DFT results

Within rVV10, Ta5CdS12 in P31m (middle pair) (remark: doubtful: the cells may differ in a second way, such as a distortion that only some of them made, so their differences needn't come from the stated change) is found to have a defect pairing energy (negative when pairing is favourable) of -0.991 eV.
A neutral Hf vacancy in Be17Hf2 in R-3m (38-atom cell) was studied in r²SCAN+SOC, where its DOS within ~0.4 eV of E_F equals 0.169 states/eV per atom.
Neutral Se_i in monoclinic Cu4Y4K2Se9 in C2/m, monoclinic (38-atom supercell, elemental reference states) was studied in SevenNet-0 (machine-learned potential), where its ΔE_f equals 0.42 eV.
monoclinic Ni8PtFe3 in P2/m, monoclinic was studied in r²SCAN, where its DOS within ~0.4 eV of E_F equals 0.613 states/eV per atom, its spin polarization near E_F equals -55.67 % and its largest atomic spin magnetic moment equals 3.271 μ_B.
Within GGA-PBEsol, O_N (site 3 of 4) in tetragonal Ti5HfN6 in P4/mmm, tetragonal (1 in every 24 substituted) is found to have a ΔE_sub of -1.63 eV.
In the lab, PdSe2 (Pbca) shows a volume of 21.20 Å³/atom (diffraction). Within r²SCAN, pyrite-type PdSe2 is found to have an atomic volume of 20.2 A^3/atom.
Within r²SCAN, tetragonal ZnCoIr2(100) surface in I-4m2, tetragonal (5.5 Å thick film) is found to have a net magnetization of 0.56 μB/atom.
N_O (next to 1 Mg and 2 Ni) in monoclinic Ni3Mg2O8 in C2/m, monoclinic (1 in every 16 substituted) was studied in SCAN+rVV10, where its net magnetic moment of the simulation cell (spin only) equals 1 μ_B and its largest atomic spin magnetic moment equals 0.721 μ_B.